Computed values

Crystal  Symmetry  System  Method  Remark  top zone-centre optical mode [cm⁻¹]  experiment
SnMg4S5  Immm  -  r²SCAN  without LO-TO splitting  348  -
B1 BaO  -  (001)-plane biaxial strain: +1%  GGA-PBEsol  doubtful: two programs disagree under PBEsol; without LO-TO splitting  123  unstrained BaO (Fm-3m): highest zone-centre phonon = 146 cm⁻¹ (infrared TO mode)
La2S3  R-3  -  r²SCAN  without LO-TO splitting  307  -
SiBr3  R-3  at 3 GPa  rVV10  without LO-TO splitting  553  -
Hf3SeS5  R3  -  PET-OMat-S+D3(BJ) (machine-learned potential)  without LO-TO splitting  323  -
MgCdZn5O7  R3m  -  GGA-PBEsol  without LO-TO splitting  624  -
CsKSe  R-3m  -  r²SCAN  without LO-TO splitting  130  -
ZrTe2  P63mc  -  LDA  without LO-TO splitting  226  -
Hg5S3SeTe  R3m  -  Stillinger-Weber (force field)  without LO-TO splitting  340  -
AlRh2Mo  P4/mmm  -  PET-OMAD-S (machine-learned potential)  without LO-TO splitting  341  -
Ce2NBi  P4/nmm  -  MACE-MPA-0 (machine-learned potential)  without LO-TO splitting  378  -
SnGe3  I-42d  -  GFN1-xTB (tight binding)  without LO-TO splitting  241  -